L12 Cu3Au
functional: optB88-vdW
shear modulus (isotropic average): 41.8 GPa
Young's modulus of a randomly oriented polycrystal: 114 GPa
orientation-averaged Poisson's ratio: 0.365
elastic stiffness coefficient c11: 174 GPa
elastic stiffness coefficient c12: 124 GPa
elastic stiffness coefficient c13: 124 GPa
measured: C11 = 190.7 GPa (single crystal), C12 = 135 GPa (L1_2, single crystal, 298 K); Cu3Au (fcc, Fm-3m): Young's modulus = 114.74 GPa (polycrystal)

H4B2O4 (P21/c)
functional: PBE0
average volume per atom: 11 Å³ per atom
measured: volume = 8.98 Å³/atom (273 K, diffraction)

herzenbergite (stannous sulfide)
functional: RPBE
remark: of the electrons alone, at long wavelengths
RI: 3.01
birefringence Δn: 0.274
measured: SnS (Pnma): refractive index = 3.6 (single crystal, doped, infrared reflectivity)

cubic ZnCr2Se4 (Fd-3m)
functional: DFT-PBEsol
formation energy from the elements: -0.5 eV per atom

cubic SrF2 (Fm-3m), on the r2SCAN structure
functional: DFT-HSE06
theoretical VBM–CBM gap: 9.0 eV

Tm2ZnS4 (Pnma), on the r2SCAN structure
functional: PBEsol-1/2
remark: 4f levels left out
theoretical VBM–CBM gap: 3.8 eV
measured: band gap = 3.6 eV (olivine type)

Cs3Cu2I5 (Pnma), on the r2SCAN+rVV10 structure
functional: B3LYP
theoretical lowest direct bandgap: 4.20 eV
measured: optical gap = 4.1 eV (300 K, lowest peak of the photoluminescence excitation spectrum)

wurtzite CdS (P63mc)
functional: BEEF-vdW
length of lattice vector a: 4.224 Å
lattice parameter c: 6.879 Å
measured: a = 4.136, c = 6.714 Å

monoclinic Zn2Te3O8 (C2/c)
functional: PBE+D3
formation energy from the elements: -1.2 eV per atom
measured: formation enthalpy = -1722 kJ/mol, or -1.373 eV/atom (powder, 298.15 K, acid-solution calorimetry in 5 N HCl)

covellite CuS (P63/mmc)
functional: HSE06+D3
formation energy from the elements: -0.2 eV per atom
measured: formation enthalpy = -54.6 kJ/mol (covellite, 298.15 K)

Be (P63/mmc)
functional: BEEF-vdW
remark: without LO-TO splitting
highest optical phonon frequency at Γ: 708 cm^-1

hexagonal cupric selenide
functional: DFT-HSE06
theoretical VBM–CBM gap: 0.0 eV

cubic double perovskite strontium aluminum niobate
functional: r2SCAN0
average volume per atom: 12 Å³ per atom

barite-type strontium sulphate
functional: PBE+D3
length of lattice vector a: 8.373 Å
lattice parameter b: 5.385 Å
lattice parameter c: 6.904 Å
measured: a = 8.377, b = 5.35, c = 6.873 Å (diffraction, on the paper's own axes)

monoclinic Tl2Hg3S4 (C2/c)
functional: HSEsol
theoretical VBM–CBM gap: 2.2 eV
measured: optical gap = 2.05 eV (at an unstated temperature)

tetragonal copper iron diselenide (P-42m)
functional: DFT-r2SCAN
formation energy from the elements: -0.4 eV per atom